First-principles data

| formula | space group | system | theory | calculated bandgap energy [eV] | experimental value |
|---|---|---|---|---|---|
| chalcopyrite-type LiPN2 | - | - | hybrid DFT (HSE06) | 5.13 | - |
| SrCaCu2O4 | #139 | - | vdW-DF-cx | 0.00 | - |
| K3(N3)2Cl | P4/mmm | - | hybrid DFT (HSE06) | 5.19 | - |
| HgAsO3 | #162 | - | DD-r2SCANH with spin-orbit coupling | 3.42 | - |
| famatinite Cu3SbS4 | #121 | - | hybrid DFT (HSE06) | 0.42 | band gap 0.74 eV (famatinite, 298 K) |
| Rb2HfF6 | #164 | - | DFT (r2SCAN) | 8.18 | - |
| RbClO3 | #160 | - | hybrid DFT (HSE06) | 7.16 | - |
| Li6SrCa2O6 | #148 | - | DFT (r2SCAN) | 5.13 | - |
| Cd2B5O9At·H2O | P1 | - | hybrid DFT (HSE06) | 3.53 | - |
| TlPbBiF6 | #156 | - | r2SCAN+rVV10 | 4.03 | - |
| Mg2TiO4 | #74 | - | DD-r2SCANH | 6.43 | - |
| InSbF6 | #148 | - | hybrid DFT (HSE06) | 4.51 | - |
| Y3Sb5O12 | #217 | - | hybrid DFT (HSE06) | 4.24 | - |
| orthorhombic AgSCN | - | - | TASK | 3.77 | AgSCN (C2/c): band gap 3.4 eV (powder, nanostructure, diffuse reflectance) |
| CaPtSi | Pnma | - | r2SCAN+rVV10 | 0.00 | - |
| La2O2Te | I4/mmm | start: r²SCAN | GW (G0W0@r2SCAN) | 3.35 | - |
| YAuO2 | #166 | - | G0W0 with spin-orbit coupling | 3.90 | - |
| LaTaF8 | P-42m | - | DFT (r2SCAN) | 5.58 | - |
| CsAlS2 | #15 | - | DD-RSH-CAM with spin-orbit coupling | 5.88 | - |
| Ag2HgSiSe4 | #7 | - | hybrid DFT (HSE06) | 1.40 | - |
| Zr2AlC MAX phase | - | - | DFT (PBE) | 0.00 | - |
| Na2BeI4 | #62 | - | hybrid DFT (HSE06) | 5.11 | - |
| VNi2P2 | R-3m | - | DFT (r2SCAN) | 0.00 | - |
| SbTeI | #216 | - | r2SCAN+rVV10 | 1.38 | SbTeI (phase not stated): optical gap 1.28 eV (in the basal plane, E perpendicular to c) |
| K4MgCl6 | #167 | - | DD-r2SCANH | 8.65 | - |
| Ba5SrC12O12N12 | #155 | - | hybrid DFT (HSE06) | 5.95 | - |
| BeAuScS3 | #156 | - | hybrid DFT (HSE06) | 1.88 | - |
| PbTeO3 | #14 | - | hybrid DFT (HSE06) | 3.32 | - |
| TiRuRhIn | #216 | - | DFT (PBEsol) | 0.00 | - |
| YP2O6F | #24 | - | hybrid DFT (HSE06) | 7.29 | - |
| AgIrO2 | #166 | - | r2SCAN+rVV10 | 0.73 | - |
| LiSnN | #166 | - | r2SCAN+rVV10 | 1.19 | - |